Simulation summary

DFT (PBE) gives Co10LaNd [Pmmm, no. 47] (ε_biax = -0.5% in the (100) plane) a cell volume per atom of 14.2 Å3/atom.

Experimentally, unstrained WSi2 (I4/mmm) has a volume of 13.48 Å³/atom (diffraction). MACE-MPA-0 (machine-learned potential) predicts that α-tungsten disilicide (uniaxial strain ε = -2% along [100]) has a cell volume per atom of 13.4 Å3/atom.

PET-OMat-S (machine-learned potential) predicts that MnFe2CoNi8 [P4mm] has a cell volume per atom of 11.1 Å3/atom.

DFT (PBEsol) gives TiIr3O8 [C2/m] (+3.6% uniaxial strain along [010]) a cell volume per atom of 10.7 Å3/atom.

revPBE predicts that Hg3S2Se [Cm, no. 8] has a cell volume per atom of 29.2 Å3/atom.

DFT (LDA) predicts that AsBrPb4Te2 [P-1, no. 2] (P-1 ordered phase) has a cell volume per atom of 30.2 Å3/atom.

DFT (PBEsol) gives C2TiZr [Pmmn, no. 59] a cell volume per atom of 11.2 Å3/atom.

MACE-MPA-0 (machine-learned potential) predicts that Ge3IrLa [I4mm, no. 107] has a cell volume per atom of 20.3 Å3/atom.

PBE+D3(BJ) predicts that Mo3ReS8 [Pm, no. 6] (ε_biax = +0.8% in the (001) plane) has a cell volume per atom of 17.3 Å3/atom.

MACE-MPA-0+D3(BJ) (machine-learned potential) gives As2In6P3Sb [P1, no. 1] a cell volume per atom of 28.0 Å3/atom.

PET-OMat-S (machine-learned potential) predicts that Bi2LaLi [P4/nmm, no. 129] has a cell volume per atom of 28.8 Å3/atom.

SevenNet-0 (machine-learned potential) gives GeO8Si2Sn [Imm2, no. 44] a cell volume per atom of 9.6 Å3/atom.